DFT results

Crystal  Symmetry  Case  Method  Remark  Result  experiment
S4 Se4 Ti1 Zr3  P3m1  under uniaxial strain of +0.5% in the [1-100] direction  r2SCAN+D3(BJ)  -  calculated energy band gap 0.5 eV  -
Al1 Cu2 Eu1  R-3m  -  r2SCAN meta-GGA  -  speed of sound (longitudinal, polycrystalline) 3.988 km/s; transverse elastic wave velocity in the polycrystal 2.209 km/s; Debye characteristic temperature from elastic data 270.3 K  -
Al5 Fe1 Hf1  P4/mmm  (110) plane strained biaxially by -2.4%  HSE06 hybrid DFT  doubtful: the average over energy may be far from the value at the Fermi level itself, and can even change the other way  DOS near EF (about ±0.2 eV) 0.273 states/eV per atom  -
wurtzite ZnO  P63mc  -  DFT (PBEsol)  -  reciprocal of the direction-averaged inverse hole effective mass 0.419 m0  hole mass = 0.59 m_e (wurtzite)
MgTaAu6  P4/mmm  +2.4% biaxial strain in the (100) plane  r2SCAN meta-GGA  -  volume 18 Å^3/atom  -
Ag2 B2 S1 Se3  P1  P1 site ordering, fraction of unlike pairs = 42%  r2SCAN meta-GGA  -  volume 18 Å^3/atom  -
cubic perovskite barium titanate  -  -  RPA@r2SCAN  -  enthalpy of formation -3.4 eV/atom  BaTiO3 (P4mm): formation enthalpy = -1660 kJ/mol (298 K, Barin's thermochemical tables)
Cu1 I6 Ir1  C2/m  -  r2SCAN+D3(BJ)  -  enthalpy of formation -0.4 eV/atom  -
F6 Mo1 Na1 Rb1  P312  -  DFT (PBEsol)  -  frequency of the lowest Γ-point optical mode (negative values denote imaginary frequencies) 56.73 1/cm  -
TiO3  Cmcm  -  HSE06+D3(BJ)  doubtful: it includes the strain energy of another functional's geometry  enthalpy of formation -2.2 eV/atom  -
Ge  P43212  +3% biaxial strain in the (100) plane, other dimensions held  revPBE0  -  E_onset (α = 10 μm⁻¹) 1.787 eV; optical reflectance for 589 nm light 51.95 %; index of refraction at 589 nm 6.062; extinction coefficient k at 589 nm 0.774; index of refraction at 193 nm 1.046; extinction coefficient k at 193 nm 2.906  unstrained Ge (diamond, Fd-3m): refractive index = 4 (298 K)
C1 Hf1 Si1 Ti1  R3m  -  r2SCAN meta-GGA  -  mass per unit volume 7.729 g/cc; average nearest-neighbor distance ⟨dNN⟩ 2.316 Å; a-axis length 3.183 Å; c-axis length 19.57 Å; avg. NN distance at the Ti site (3 neighbors) 2.163 Å  -
Cs2PdO2  Immm  on the lattice of Rb2PdO2  r2SCAN meta-GGA  -  effective mass of electrons 1.04 m0  -
C8H7BrSe2  P-1  -  TASK  -  effective mass of electrons 2.98 m0  -
Mo5 Ru2  C2/m  -  DFT (PBEsol)  -  enthalpy of formation 0.2 eV/atom  -
In3AlNP3  Amm2  on the lattice of Ga3AlNP3  HSE06 hybrid DFT  -  calculated energy band gap 0.4 eV  -
UFeAs2  P4/nmm  -  DFT (PBEsol)  -  a-axis length 3.929 Å; c-axis length 8.596 Å; mass per unit volume 11.10 g/cc; average nearest-neighbor distance ⟨dNN⟩ 2.605 Å; min. As–1NN distance 2.387 Å; first-shell As bond distance (max.) 2.958 Å  -
B4 U1 W1  Cmmm  (001) plane strained biaxially by +2%  HSE06 hybrid DFT  doubtful  maximum local spin moment 1.694 Bohr magnetons; total energy per atom referenced to zero strain 13.17 meV per atom; mean in-plane stress σ∥ (positive = tensile) 9.808 GPa  -
SmCo2P2  I4/mmm  +0.8% uniaxial strain along [001]  BEEF-vdW  -  net magnetic moment μ 1.4 μB/atom  -
Hg2 S1 Se3 Zn2  R3m  -  EV93  -  calculated energy band gap 0.4 eV  -
Mn1 Ni4 Pt1 Ru2  P4/mmm  constrained to the MnFe₂PtNi₄ lattice  DFT (PBEsol)  -  net magnetic moment μ 0.2 μB/atom  -
Sr2CdZnO2Te2  P3m1  -  HSEsol  -  calculated minimum direct band gap 2.170 eV; reciprocal of the direction-averaged inverse hole effective mass 0.344 m0; shear modulus (VRH average) 25.12 GPa; VRH-averaged elastic modulus E 64.87 GPa; elastic constant C11 95.30 GPa; elastic constant C12 43.60 GPa  -
Mn1 O6 Sc2 Ti1  R3  -  BEEF-vdW  -  maximum local spin moment 4.376 Bohr magnetons  -
Ir3 Ni2  R-3m  -  PET-OMat-S (machine-learned potential)  -  enthalpy of formation 0.0 eV/atom  -